crystal, space group, system, measured, theory, remark, result
Cu2InAlO4, C2/m, -1% uniaxial strain along [100], -, DFT (PBEsol), -, calculated band gap E_g 1.00 eV
Ba3ZrTi2O9, Pmm2, "ε_[001] = +2%, uniaxial", -, rigid-ion Morse (force field), doubtful, "ΔE vs. the undeformed cell 3.533 meV/atom; σ (uniaxial, tension positive) 4.051 GPa"
CrTaNbC3, I4mm, -, -, DFT (PBE), -, N(E) within ~0.2 eV of E_F 0.386 states/eV per atom; spin polarisation near the Fermi level 5.78 %; highest spin moment of any atom 1.880 Bohr magnetons
RhPtCuAl3, Pmmm, -, -, DFT (PBE), -, N(E) within ~0.2 eV of E_F 0.364 states/eV per atom
NiCu2, Immm, -, -, DFT (PBEsol), -, V/N 11.0 Å³ per atom
Ni3PtSi4, Pm, "ε_[001] = +1.2%, uniaxial", -, PET-OMAD-S (machine-learned potential), -, "ΔE vs. the undeformed cell 0.761 meV/atom; σ (uniaxial, tension positive) 1.625 GPa"
1T-hafnium disulfide, P-3m1, "ε_[1-100] = -2%, uniaxial", -, PBE+D3(BJ), -, V/N 21.2 Å³ per atom
Y2BiSbO7, Imma, -, -, DFT (PBE), -, first-shell Sb bond distance (max.) 2.001 Å
Ba3HfZr2O9, P4/mmm, -, -, SevenNet-l3i5 (machine-learned potential), -, Voigt–Reuss–Hill shear modulus 91.50 GPa; Young's modulus (Voigt–Reuss–Hill average) 228.5 GPa; Poisson's ratio (Voigt–Reuss–Hill average) 0.249; aggregate compressional wave velocity V_P 6.405 km s⁻¹; aggregate shear-wave velocity V_S 3.705 km s⁻¹; elastic Debye temperature θ_D 494.0 K
MoVS2Se2, P3m1, -, -, LAK, -, N(E) within ~0.2 eV of E_F 0.127 states/eV per atom; spin polarisation near the Fermi level -62.33 %; highest spin moment of any atom 0.971 Bohr magnetons
BN (boron nitride), P-6m2, -, BN (F-43m): volume = 5.91 Å³/atom (diffraction), DFT-LDA, -, V/N 8.7 Å³ per atom
ferroelectric orthorhombic hafnium oxide, -, +1.5% (001) biaxial strain, unstrained HfO2 (P21/c): volume = 11.53 Å³/atom (diffraction), DFT (PBE), -, V/N 11.5 Å³ per atom
Si (silicon), Ia-3, +3% (001) biaxial strain, -, EDIP (force field), -, "ΔE vs. the undeformed cell 5.829 meV/atom; average in-plane normal stress (+ tensile, − compressive) 1.832 GPa"
CrN (chromium nitride), P63/mmc, -, -, r2SCAN meta-GGA, -, N(E) within ~0.2 eV of E_F 0.663 states/eV per atom
ScAl3O6, P-3m1, -, -, TPSS, -, harmonic mean of the directional hole effective masses 0.798 m₀
wurtzite boron arsenide, -, -, -, revPBE, doubtful: it includes the strain energy of another functional's geometry, E_f -0.02 eV atom⁻¹
HfTiGe2, Amm2, +1% (001) biaxial strain, -, PET-OMAD-S (machine-learned potential), -, "ΔE vs. the undeformed cell 2.484 meV/atom; average in-plane normal stress (+ tensile, − compressive) 2.361 GPa"
CaRu2TiO6, R32, -, -, MACE-MPA-0 (machine-learned potential), -, E_f -1.83 eV atom⁻¹
Hf2ZrSnO8, Pmm2, -, -, r2SCAN meta-GGA, -, CBM effective mass 0.47 m₀
Ca2ScNbO6, I4/m, -, -, DFT (PBEsol), doubtful, harmonic mean of the directional hole effective masses 0.794 m₀
Pt3IrSi4, Pm, -3% (001) biaxial strain, -, DFT (PBE), -, "N(E) within ~0.2 eV of E_F 0.244 states/eV per atom; ΔE vs. the undeformed cell 28.15 meV/atom; average in-plane normal stress (+ tensile, − compressive) -10.32 GPa"
ScAsSe2Te2, P-6m2, -, -, PBE+D3(BJ), -, V/N 24.9 Å³ per atom
BaTiO3 (barium titanate), Amm2, -1.2% (100) biaxial strain, -, rigid-ion Morse (force field), doubtful, minimum optical phonon frequency ω_min at the Γ point (imaginary modes negative) 194.0 cm^-1
BaAu2Se4, I41/a, -, -, DFT-LDA, -, E_f -0.60 eV atom⁻¹